Calculated properties

rev-vdW-DF2 predicts that Zn3CS (R32, no. 155) has a density ρ of 4.987 g/cm³, an average distance from each atom to its closest neighbor of 2.125 angstrom, a lattice constant a of 5.962 angstrom, a length of lattice vector c of 15.59 angstrom and a ⟨dNN⟩ (S site, 3-fold coordination) of 2.316 angstrom.

PBEsol gives Ba2ScTaO6 (P4/mmm, no. 123) a density ρ of 7.192 g/cm³, an average distance from each atom to its closest neighbor of 2.160 angstrom, a lattice constant a of 4.081 angstrom, a length of lattice vector c of 8.271 angstrom and a ⟨dNN⟩ (Sc site, 6-fold coordination) of 2.090 angstrom.

PBEsol gives RbAg3BrICl2 (P4/mmm) a density ρ of 5.301 g/cm³, an average distance from each atom to its closest neighbor of 2.886 angstrom, a lattice constant a of 5.772 angstrom, a length of lattice vector c of 6.458 angstrom and a ⟨dNN⟩ (Ag site, 6-fold coordination) of 3.000 angstrom.

PBE gives hexagonal BaVS3 (P63/mmc) a density ρ of 4.215 g/cm³, an average distance from each atom to its closest neighbor of 2.575 angstrom, a lattice constant a of 6.732 angstrom, a length of lattice vector c of 5.711 angstrom and a ⟨dNN⟩ (V site, 6-fold coordination) of 2.377 angstrom. Experiment gives BaVS3 (P63/mmc) a density of 4.28 g/cm³ (hexagonal, X-ray diffraction) and a = 6.719, c = 5.619 Å (diffraction).

r2SCAN predicts that Ag3ScF2Cl4 (I4/mmm, no. 139) has a density ρ of 3.240 g/cm³, an average distance from each atom to its closest neighbor of 2.325 angstrom, a lattice constant a of 8.345 angstrom, a length of lattice vector c of 8.072 angstrom and an average Ag-site bond length (first coordination sphere) of 2.503 angstrom.

PBE predicts that Sr2ZrSnO6 (I4/m, no. 87) has a density ρ of 5.715 g/cm³, an average distance from each atom to its closest neighbor of 2.195 angstrom, a lattice constant a of 5.790 angstrom, a length of lattice vector c of 8.339 angstrom and a shortest Sn–X distance (X any atom) of 2.080 angstrom.

PBE+D3(BJ) gives ZrSnCl8 (P2, no. 3) a density ρ of 2.977 g/cm³, an average distance from each atom to its closest neighbor of 2.398 angstrom, a lattice constant a of 6.199 angstrom, a unit-cell edge length b of 7.374 angstrom, a length of lattice vector c of 6.340 angstrom and a conventional unit cell angle β of 108.2 deg.

PBE predicts that CuGaHfTiO6 (R3, no. 146) has a density ρ of 6.854 g/cm³, an average distance from each atom to its closest neighbor of 1.955 angstrom, a lattice constant a of 5.233 angstrom, a length of lattice vector c of 13.96 angstrom and a ⟨dNN⟩ (Ga site, 6-fold coordination) of 2.051 angstrom.

PBE predicts that cubic perovskite KNiF3 (Pm-3m, no. 221) (+0.75% biaxial strain parallel to (001)) (remark: not the ground state) has a density ρ of 3.774 g/cm³, an average distance from each atom to its closest neighbor of 2.207 angstrom, a shortest Ni nearest-neighbour distance of 2.025 angstrom, a longest Ni–neighbour distance in the first coordination sphere of 2.050 angstrom and an out-of-plane strain normal to (001) of -0.464 %. Experimentally, unstrained KNiF3 (cubic perovskite, Pm-3m) has a density of 3.986 g/cm³ (298 K, X-ray density).

PBE gives cubic SrRuO3 (Pm-3m, no. 221) a density ρ of 6.297 g/cm³, an average distance from each atom to its closest neighbor of 2.148 angstrom, a lattice constant a of 3.967 angstrom and a shortest Ru–X distance (X any atom) of 1.983 angstrom. Measurements on SrRuO3 (orthorhombic, Pnma) find a density of 6.484 g/cm³.

PBE predicts that CaGeMoO6 (P312, no. 149) has a density ρ of 4.407 g/cm³, an average distance from each atom to its closest neighbor of 1.978 angstrom, a lattice constant a of 5.108 angstrom, a length of lattice vector c of 5.081 angstrom and a ⟨dNN⟩ (Ca site, 6-fold coordination) of 2.424 angstrom.

rev-vdW-DF2 predicts that PtMoTe4 (P-6m2, no. 187) has a density ρ of 8.703 g/cm³, an average distance from each atom to its closest neighbor of 2.734 angstrom, a lattice constant a of 3.648 angstrom, a length of lattice vector c of 13.27 angstrom and a ⟨dNN⟩ (Pt site, 6-fold coordination) of 2.714 angstrom.